DFT results

full-Heusler Ni$_{2}$HfSn
functional: DFT (PBEsol)
average volume per atom: 15 Å^3/atom
lab value: volume = 15.19 Å³/atom (diffraction)

cadmium silicon phosphide chalcopyrite
functional: SCAN
average volume per atom: 21 Å^3/atom

LaRu$_{4}$P$_{12}$ in Im-3
functional: BEEF-vdW
average volume per atom: 16 Å^3/atom

elpasolite cesium sodium iron chloride
functional: MS2
remark: in its own antiferromagnetic order
net magnetization: 0.0 Bohr magnetons per atom